Calculated properties

With PBE, we obtain for L10 CoPt a lattice constant a of 2.691 Å, a lattice constant c of 3.726 Å, a density of 15.64 g/cm³, a mean distance to the nearest neighbour of 2.663 Å and a shortest distance between two atoms of 2.663 Å. When it is measured, a = 2.691, c = 3.684 Å (diffraction). When CoPt (phase not stated) is measured, the density is 15.7 g/cm³ (X-ray density).

With SevenNet-0 (machine-learned potential), we obtain for BiAsO4 in I41/a a volume of 13.1 Å³/atom. When it is measured, the volume is 12.58 Å³/atom (diffraction).